formula, symmetry, system, functional, calculated band gap [eV], measured
Na2SbO3F, I4mm, -, HSE06, 3.28, -
Cd6Se4TeS, Cm, lattice fixed to that of Hg6Se4TeS, PBEsol, 0.21, -
InVO4, Pnc2, -, TASK, 2.84, -
BiNbO4, Pbcn, -, RS-DDH+SOC, 3.44, "BiNbO4 (Pnna): band gap = 3.08 eV (powder, diffuse reflectance)"
CuGaCl4, I-4, +1% biaxial strain in the (001) plane, DD-r2SCANH, 5.65, -
ScCu2GaO4, P-3m1, -, HSE06, 2.49, -
scheelite LuVO4, -, sheared by +4.5% between the [100] and [001] axes, HSE06, 4.17, unstrained LuVO4 (I41/amd): band gap = 3.8 eV (single crystal)
Bi2STeCl2, P3m1, -, HSE06+D3, 1.62, -
TaWMo2S8, P3m1, lattice fixed to that of TaWV2S8, HSE06+D3(BJ), 0.00, -
Ga2Al2N3As, Pm, -, PBEsol, 0.00, -
Pb3SiGe8, P1, -, HSE06, 0.00, -
cubic antiperovskite Ca3NBi, -, -, MVS, 1.01, -